Task: estimate the DFT (PBEsol) result for LiF [Fm-3m].
Answer: volume 8.2 Å³ per atom
Experimentally, it has a volume of 8.17 Å³/atom (diffraction).

Q: What does PET-OMat-S (machine-learned potential) give for beta-CuCl?
A: The volume is 19.7 Å³ per atom.
Experiment gives CuCl (P63mc) a volume of 21.25 Å³/atom (diffraction).

Task: estimate the non-SCC DFTB (tight binding) result for rhombohedral SiO2 [R32].
Answer: volume 15.1 Å³ per atom
When SiO2 (P3221) is measured, the volume is 12.58 Å³/atom (298 K, diffraction).

Q: What does rigid-ion Morse (force field) give for orthorhombic ordered Mg0.8Zn0.2O [Immm]?
A: The volume is 9.4 Å³ per atom.

Q: What does DFT (PBEsol) give for orthorhombic K2AuP [Cmcm]?
A: The volume is 27.3 Å³ per atom.
Experiment gives it a volume of 27.90 Å³/atom (diffraction).

Q: What does SevenNet-0 (machine-learned potential) give for rhombohedral ordered VAl0.5Ga0.5O3 [R3]?
A: The volume is 10.0 Å³ per atom.

Task: estimate the PET-MAD-S 1.6+D3(BJ) (machine-learned potential) result for monoclinic ordered HfSe1.5S1.5 [Pm].
Answer: volume 21.9 Å³ per atom

Task: estimate the rigid-ion Morse (force field) result for orthorhombic ordered Sn0.5Si0.5O2 [Cmmm].
Answer: volume 10.1 Å³ per atom

Q: What does PET-OMat-S (machine-learned potential) give for rhombohedral Sn4As3 [R-3m]?
A: The volume is 26.3 Å³ per atom.
In the lab, it shows a volume of 24.76 Å³/atom (diffraction).

Task: estimate the SevenNet-0 (machine-learned potential) result for Ge.
Answer: volume 23.8 Å³ per atom
As measured, Ge (Fd-3m) has a volume of 22.63 Å³/atom (diffraction).

Q: What does DFT (PBEsol) give for rhombohedral ordered MgGa1.5Al0.5O4 [R-3m]?
A: The volume is 10.2 Å³ per atom.

Q: What does DFT (PBE) give for tetragonal PdAu2 [I4/mmm]?
A: The volume is 17.0 Å³ per atom.

Task: estimate the DFT (PBE) result for Sr2MnSnO6 [P-3m1].
Answer: volume 14.6 Å³ per atom

Q: What does DFT (PBEsol) give for tetragonal ordered BaHf0.5Zr0.5O3 [P4/mmm]?
A: The volume is 14.4 Å³ per atom.

Task: estimate the DFT (PBEsol) result for orthorhombic TiNbGeSi3 [C222].
Answer: volume 14.5 Å³ per atom

Q: What does EAM (force field) give for cubic FeNi [Pm-3m]?
A: The volume is 10.8 Å³ per atom.
Experimentally, FeNi (P4/mmm) has a volume of 11.49 Å³/atom (diffraction).

Q: What does DFT (PBE) give for monoclinic Cd3Hg3SeS2Te3 [Cm]?
A: The volume is 32.4 Å³ per atom.

Q: What does PET-OMat-S (machine-learned potential) give for orthorhombic Th3Co3Sn2Pb [Amm2]?
A: The volume is 21.6 Å³ per atom.

Q: What does DFT (PBE) give for monoclinic CdPbSnS3 [Pm]?
A: The volume is 25.4 Å³ per atom.

Task: estimate the MACE-MPA-0 (machine-learned potential) result for tetragonal BaPtSi3 [I4mm].
Answer: volume 20.0 Å³ per atom

Q: What does DFT (PBEsol) give for rhombohedral MgAl [R-3m]?
A: The volume is 19.1 Å³ per atom.

Task: estimate the DFT (PBEsol) result for orthorhombic ScTaO4 [Cmc2_1].
Answer: volume 12.6 Å³ per atom

Q: What does DFT (r2SCAN) give for Cd6MgHg5S6Te6 [P31m]?
A: The volume is 30.2 Å³ per atom.

Task: estimate the DFT (PBE) result for CuAu-ordered GaAs0.5P0.5.
Answer: volume 22.2 Å³ per atom

Q: What does DFT (PBEsol) give for tetragonal LaZnSbO [P4/nmm]?
A: The volume is 20.6 Å³ per atom.

Q: What does DFT (PBE) give for tetragonal ordered Ga0.75Al0.25P [I-42m]?
A: The volume is 21.2 Å³ per atom.

Task: estimate the PET-OMat-S+D3(BJ) (machine-learned potential) result for monoclinic HfSnS2Se2 [Pm].
Answer: volume 23.8 Å³ per atom

Task: estimate the DFT (PBEsol) result for orthorhombic Cs2SiCl3F3 [Fmm2].
Answer: volume 25.7 Å³ per atom

Task: estimate the DFT (PBE) result for orthorhombic ordered Cd0.25Zn0.75Se0.25S0.5Te0.25 [Pmm2].
Answer: volume 24.7 Å³ per atom

Task: estimate the DFT (PBEsol) result for hexagonal Mo3TlTe3 [P6_3/m].
Answer: volume 25.1 Å³ per atom
In the lab, Mo3TlTe3 (P63/m) shows a volume of 25.20 Å³/atom (diffraction).

Task: estimate the DFT (PBE) result for Ge2SiN4 [I-42d].
Answer: volume 11.1 Å³ per atom

Task: estimate the DFT (PBEsol) result for orthorhombic GeSc2SeTe3 [Imm2].
Answer: volume 26.6 Å³ per atom